Simulation summary

According to isotropic Eliashberg theory in r2SCAN, LiB (R-3m) (spin-orbit: if heavy) has a superconducting critical temperature T_c (isotropic Migdal–Eliashberg, r2SCAN, with any spin–orbit coupling correction) of 7.1 K.
At the HSE06+D3 level, Ge2Sb2Te2S3 (P-3m1) shows a computed minimum vertical gap between the valence and conduction bands of 0.19 eV, a density ρ of 5.79 g/cm³ and an energy relative to the most stable decomposition products of 79 meV per atom.
According to r²SCAN, Ac4Si3 (I-43d) has a density ρ of 7.11 g/cm³, a cohesion energy of 4.67 eV per atom and a density of states at the Fermi level of 0.014 per eV per atom.
At the r²SCAN level, ordered Ga0.25Al0.75 (Pm-3m) shows a density ρ of 3.89 g/cm³, an energy relative to the most stable decomposition products of 58 meV per atom, a cohesion energy of 3.35 eV per atom and a density of states at the Fermi level of 0.42 per eV per atom.
According to r²SCAN, PtHfO4 (Cmmm) has a mean atomic volume of 12 Å^3/atom.
At the r²SCAN level, HfGeO4 (Cmmm) shows a modulus of elasticity in shear of 123 GPa and an E-modulus of 315 GPa.
At the r²SCAN level, a (0 1 0) slab of K4ZnSeS2 (P21/c) (remark: perhaps lowered by a distortion) shows a surface energy of 0.2 J m-2.
At the r2SCAN+rVV10 level, BaPb4Se5 (I4/m) shows a modulus of elasticity in shear of 24 GPa and an E-modulus of 62 GPa.
According to r²SCAN, a (2 0 -1) slab of ordered Ga0.5Al0.5Sb0.8As0.2 (P2) has a surface energy of 0.6 J m-2.
At the r2SCAN, intrinsic part, bands filled at 300 K level, RaPtBi (P-6m2) shows an unconventional spin Hall conductivity (r²SCAN, spin polarisation along the spin flow) of 571 ħ/e S/cm and a spin Hall conductivity σ_SH from the r2SCAN meta-GGA of 455 ħ/e S/cm.
At the r²SCAN level, Li2HgGeSe4 (P-42m) shows a density ρ of 5.02 g/cm³, an energy relative to the most stable decomposition products of 24 meV per atom and a cohesion energy of 2.94 eV per atom. Experimentally, Li2HgGeSe4 (orthorhombic, Pmn21) has a density of 5.119 g/cm³ (calculated from X-ray cell).
At the phonons alone in r2SCAN, at 300 K level, DyZnGa (P63mc) shows an electron λ_mfp(300 K) of 27.6 nm.
At the r2SCAN+rVV10 level, Sr2LaY2Se4I2 (I4mm) shows a mean atomic volume of 31 Å^3/atom.
According to r²SCAN, a (1 1 1) slab of Mg4P6N12Te (I-43m) (remark: may be polar) has a surface energy of 2.3 J m-2.
According to r2SCAN+U, harmonic, Li2TiO3 (Imm2) has a r2SCAN+U frequency of the lowest zone-center optical mode (imaginary reported as negative) of 164 cm⁻¹, a max. phonon frequency at q = 0 (r2SCAN+U, without NAC) of 636 cm⁻¹, a wavenumber of the softest cell-doubling mode from r²SCAN+U (negative when imaginary) of 67 cm⁻¹, a lowest phonon frequency ω_min in r2SCAN+U (negative if imaginary, otherwise set to 0) of 0 cm⁻¹, a highest r2SCAN+U phonon frequency of 850 cm⁻¹ and a centroid of the r2SCAN+U phonon DOS of 398 cm⁻¹.
At the r²SCAN level, TiTa5B12 (R-3m) shows a mean atomic volume of 9 Å^3/atom.
At the r2SCAN+rVV10 level, K3InBi2 (Ibam) shows a density ρ of 4.40 g/cm³, an energy relative to the most stable decomposition products of 8 meV per atom and a cohesion energy of 2.23 eV per atom.
According to r2SCAN+rVV10, a (1 1 0) slab of Tl2Sn2S5 (C2/c) has a surface energy of 0.3 J m-2.
At the r2SCAN+rVV10 level, HfS3 (P21/m) shows a mean atomic volume of 20 Å^3/atom.
At the r2SCAN, from the optical spectrum level, Ta2O3F3 (R-3m) (wavelength: 633, thickness: 10) shows a conduction-electron plasma energy of 3.54 eV.
At the r²SCAN level, CuAu3Ga2Al2Te8 (P-4) (temperature: 300) shows a κ_ph ∥ c (300 K, BTE, r2SCAN) of 0.30 W/m-K.
According to HSEsol, GeSe (P63mc) has a computed minimum vertical gap between the valence and conduction bands of 2.54 eV, a computed band gap with SOC of 2.04 eV, a density ρ of 3.96 g/cm³ and an energy relative to the most stable decomposition products of 108 meV per atom. Measurements on GeSe (Pnma) find a smallest direct gap of 1.15 eV (single crystal, room-temperature absorption). Measurements on GeSe (orthorhombic, Pnma) find a band gap of 1.16 eV and a density of 5.56 g/cm³.
At the r²SCAN level, antiperovskite Mg3BiN shows a bulk modulus B of 81 GPa.
At the r2SCAN+rVV10 level, Tl2Pt3Sb2O12 (C2/m) shows a magnetic moment per atom of 0.0 μB/atom.